According to optB86b-vdW, an antiparallel bilayer of GaS in AbbA CbbC stacking (site letters run upward through the stack, cations lowercase and anions uppercase) (remark: not checked against measurements) has an interlayer shear mode of rigid layers of 16.5 cm^-1 and a layer-breathing mode (LBM) frequency for rigid layers of 29.3 cm^-1.
According to r2SCAN+rVV10, the reaction Si-C + HBr → Si-Br + H-C of one molecule with one Si-C bond in amorphous SiCN:H dielectric whose H atomic fraction is 39% (represented by Si36N22C28H54) (molecule alongside but not yet reacted, at one 1.92 Å bond between the attacked Si (bonded to 2 N, 2 C) and the leaving C (bonded to 1 H, 3 Si, at 93°, 102° and 146° to the bond), selected for its low transition state) (remark: the glass is a bond-switching model) has a Bader atomic charge Q of the attacked silicon centre of 2.87 e, a net atomic charge of the leaving C from Bader analysis of -2.10 e, a Bader charge on the Br atom of the molecule of -0.27 e and an AIM charge on the hydrogen atom being transferred of 0.21 e.
At the PBEsol level, perovskite BaTiO3 with 4 Ti replaced by Sn in a supercell of 8 formula units (one quasi-random cell, stress-free, space group Cc, pseudocubic axes a ≤ b ≤ c, single domain at 0 K and fixed strain) (remark: the same calculation in r2SCAN+rVV10 missed its lab check; the cell is polar, so this may be a frozen ferroelectric's response) shows a lowest principal static dielectric constant of 29.6, an intermediate principal component of the diagonalized static dielectric tensor of 30.8 and a max. principal static k-value of 33.3.
At the rev-vdW-DF2 level, MoO2Cl2* → MoOCl2* + O* on Mo(110) precovered with 10.7 O/nm² (supercell area of 1.12 nm²) (remark: this method missed its lab check on clean surfaces' barriers; the layer rearranges into a higher form than its reference, and a lower one may exist; an adsorbed state may be short-lived; it may split as it lands; the layer has a lower arrangement that the search missed; the barrier may be far too high, as the path may not begin at the reactant's lowest pose) shows a forward activation barrier from the adsorbed reactant of 0.66 eV.
At the r2SCAN-D4//ωB97X-D3(BJ) level, the gas-phase dissociation Ni(CO)2(NMe3) → Ni(CO)(NMe3) + CO (remark: not checked against measurements) shows a bond cleavage energy at 0 K of 1.62 eV.
According to B2GP-PLYP-D3(BJ)//ωB97X-D3(BJ), gaseous Ru(allyl)I (name: (allyl)iodoruthenium) (remark: not checked against measurements; probably a little low, as the bonds to iodine come out too short) has a VEA of 1.88 eV and a vertical detachment energy of the anion of 2.04 eV.
According to r2SCAN+rVV10, polar orthorhombic (Pca21) Hf0.5Zr0.5O2 with Ce on 12.5% of the cation sites ((111) film at -2% biaxial strain, one quasi-random Hf14Zr14Ce4O64 cell) (remark: not checked against measurements) has an average low-frequency dielectric constant at constant strain of 24.8, an εzz^S (static, z along the film normal) of 26.1, a tr(ε∞)/3 of 5.17, a static dielectric constant along the long a axis at fixed strain of 21.2, a b-axis static k value at fixed strain of 25.5 and an ε33^S (static, polar axis c) of 27.8.
At the PBEsol level, a 2-atom W cluster on bare WC(0001), ending in W (lowest form found, unreacted with the surface) (remark: the same calculation in r2SCAN+rVV10 missed its lab check) shows an energy released per atom when isolated adatoms aggregate into the cluster (positive if exothermic) of 0.24 eV, a binding energy of one atom to the rest of the adsorbed cluster, relative to an isolated adatom (positive if bound) of 0.49 eV, an energy per atom relative to the bulk metal of 1.96 eV and an E_bind per atom, free-atom reference (positive = stable) of 7.18 eV.
According to r2SCAN+rVV10, the etch reaction ZnCl2(s) + HCOOH(g) → ZnCl(HCOO)(g) + HCl(g) of ZnCl2 in its bulk form (Pna21) has an energy change of the overall reaction per etched atom of 2.06 eV.
At the one-shot HSE06 on r2SCAN+rVV10 orbitals and geometries level, a free-standing (101) film of 8 cation layers cut from polar orthorhombic (Pca21) HfO2 (polar axis c, at +3% biaxial strain, bare) (remark: not checked against measurements) shows a total energy of the uncleaved crystal at matching strain relative to that of undeformed monoclinic bulk (space group P21/c) of 133.7 meV per cation.
According to PBEsol, ε1-Cu3Ge (axes labelled so that a is shorter than b) has a lattice parameter a of 4.1581 Å, a unit cell dimension b of 5.2073 Å and a length of lattice vector c of 4.5158 Å. As measured, it has a = 4.2 Å (on the paper's own axes).
According to scalar-relativistic r2SCAN, the isolated neutral Cd–In diatomic system (zero of energy at infinitely separated atoms, lowest electronic state obtained) (remark: not checked against measurements) has an E_int at R = 2.4 Å of 0.257 eV, an E_int at R = 2.6 Å of -0.207 eV and an E_int at R = 2.8 Å of -0.368 eV.